Simulation summary

orthorhombic La5NiIn2 (#55) | r²SCAN | principal EFG component V_zz at the Ni site: 12.7 ×10²¹ V/m² | η_Q(Ni): 0.04 | absolute value of the nuclear quadrupole coupling constant of nickel: 49.7 MHz | highest ν_NQR(Ni): 24.8 MHz | principal EFG component V_zz at the In site: 6.02 ×10²¹ V/m² | η_Q(In): 0.35
tetragonal Sr5ZnGa4 (#123) | r²SCAN | principal EFG component V_zz at the Zn site: 1.03 ×10²¹ V/m² | η_Q(Zn): 0.00 | absolute value of the nuclear quadrupole coupling constant of zinc: 3.05 MHz | highest ν_NQR(Zn): 0.915 MHz
tetragonal Cs2PtCl4F2 (#139) | r2SCAN+rVV10 | principal EFG component V_zz at the Cs site: -4.54 ×10²¹ V/m² | η_Q(Cs): 0.00 | absolute value of the nuclear quadrupole coupling constant of cesium: 0.377 MHz | highest ν_NQR(Cs): 0.081 MHz | principal EFG component V_zz at the Cl site: 26.2 ×10²¹ V/m² | η_Q(Cl): 0.09
hexagonal ScFe4B (#191) | r²SCAN | principal EFG component V_zz at the B site: -0.79 ×10²¹ V/m² | η_Q(B): 0.00 | absolute value of the nuclear quadrupole coupling constant of boron: 0.779 MHz | highest ν_NQR(B): 0.389 MHz
orthorhombic Y3RhPt2Zn2Sn (#38) | r²SCAN | principal EFG component V_zz at the Rh site: -4.77 ×10²¹ V/m² | η_Q(Rh): 0.53 | principal EFG component V_zz at the Zn site: 1.73 ×10²¹ V/m² | η_Q(Zn): 0.62 | absolute value of the nuclear quadrupole coupling constant of zinc: 5.10 MHz | highest ν_NQR(Zn): 1.44 MHz
BaIrAl3 (Imma) | r²SCAN | principal EFG component V_zz at the Ba site: 5.78 ×10²¹ V/m² | η_Q(Ba): 0.48 | absolute value of the nuclear quadrupole coupling constant of barium: 33.0 MHz | highest ν_NQR(Ba): 17.1 MHz
monoclinic C14H21NO (#4) | r2SCAN+rVV10 | principal EFG component V_zz at the O site: -17.2 ×10²¹ V/m² | η_Q(O): 0.22 | absolute value of the nuclear quadrupole coupling constant of oxygen: 10.7 MHz | highest ν_NQR(O): 3.17 MHz | principal EFG component V_zz at the N site: -11.3 ×10²¹ V/m² | η_Q(N): 0.01
orthorhombic K2NiP2 (#63) | r²SCAN | principal EFG component V_zz at the Ni site: -4.68 ×10²¹ V/m² | η_Q(Ni): 0.35 | absolute value of the nuclear quadrupole coupling constant of nickel: 18.3 MHz | highest ν_NQR(Ni): 9.35 MHz | principal EFG component V_zz at the P site: 6.11 ×10²¹ V/m² | η_Q(P): 0.20
trigonal BaPdPtO6 (#149) | r²SCAN | principal EFG component V_zz at the Ba site: -9.91 ×10²¹ V/m² | η_Q(Ba): 0.00 | absolute value of the nuclear quadrupole coupling constant of barium: 56.6 MHz | highest ν_NQR(Ba): 28.3 MHz | principal EFG component V_zz at the O site: -10.3 ×10²¹ V/m² | η_Q(O): 0.56
tetragonal Hf3Ni12Sn (#123) | r²SCAN | principal EFG component V_zz at the Sn site: 1.66 ×10²¹ V/m² | η_Q(Sn): 0.00
CaLaNiSi (R3m) | r2SCAN+rVV10 | principal EFG component V_zz at the Ca site: -0.63 ×10²¹ V/m² | η_Q(Ca): 0.00 | absolute value of the nuclear quadrupole coupling constant of calcium: 0.620 MHz | highest ν_NQR(Ca): 0.133 MHz | principal EFG component V_zz at the La site: -6.41 ×10²¹ V/m² | η_Q(La): 0.00
orthorhombic LaCoSi2 (#63) | r²SCAN | principal EFG component V_zz at the La site: 4.33 ×10²¹ V/m² | η_Q(La): 0.72 | absolute value of the nuclear quadrupole coupling constant of lanthanum: 21.6 MHz | highest ν_NQR(La): 4.37 MHz | principal EFG component V_zz at the Co site: 1.36 ×10²¹ V/m² | η_Q(Co): 0.96
BaSr3Pd2 (C2/m) | r2SCAN+rVV10 | principal EFG component V_zz at the Ba site: -5.18 ×10²¹ V/m² | η_Q(Ba): 0.57 | absolute value of the nuclear quadrupole coupling constant of barium: 29.5 MHz | highest ν_NQR(Ba): 15.6 MHz
tetragonal Cs2HgAlBr5 (#107) | r2SCAN+rVV10 | principal EFG component V_zz at the Cs site: 2.76 ×10²¹ V/m² | η_Q(Cs): 0.29 | absolute value of the nuclear quadrupole coupling constant of cesium: 0.229 MHz | highest ν_NQR(Cs): 0.049 MHz | principal EFG component V_zz at the Al site: 0.96 ×10²¹ V/m² | η_Q(Al): 0.00
rhombohedral Na2YGaCl6 (#146) | r2SCAN+rVV10 | principal EFG component V_zz at the Y site: 0.31 ×10²¹ V/m² | η_Q(Y): 0.00 | principal EFG component V_zz at the Ga site: 0.97 ×10²¹ V/m² | η_Q(Ga): 0.00 | absolute value of the nuclear quadrupole coupling constant of gallium: 4.01 MHz | highest ν_NQR(Ga): 2.01 MHz
hexagonal CuS (copper(II) sulphide) (#186) | r²SCAN | principal EFG component V_zz at the Cu site: -2.30 ×10²¹ V/m² | η_Q(Cu): 0.00 | absolute value of the nuclear quadrupole coupling constant of copper: 12.2 MHz | highest ν_NQR(Cu): 6.11 MHz | principal EFG component V_zz at the S site: -2.93 ×10²¹ V/m² | η_Q(S): 0.00; vs measured: CuS (Cmcm): NQR frequency = 14.88 MHz (for Cu, for ⁶³Cu, at the site with the higher frequency, at 4.2 K, by nuclear quadrupole resonance, on a powder)